Calculated properties

crystal & symmetry & experiment & functional & result \\
\hline
beta′-AuZn & - & C11 = 141.8 GPa (single crystal, ultrasonic pulse echo), C12 = 133.9 GPa (single crystal, experiment), C44 = 66.6 GPa (single crystal, 0 K, resonant ultrasound spectroscopy) & RPBE & N(E) within ~0.2 eV of E$_{F}$ 0.246 states/eV per atom; G$_{H}$ 17.67 GPa; VRH Young's modulus 50.13 GPa; C$_{11}$ 107.7 GPa; C$_{12}$ 99.25 GPa; C$_{44}$ 40.81 GPa \\
Br$_{6}$CuRb$_{2}$Sb & P$\bar{3}$m1 & - & PBEsol & average volume per atom 31.2 A^3/atom \\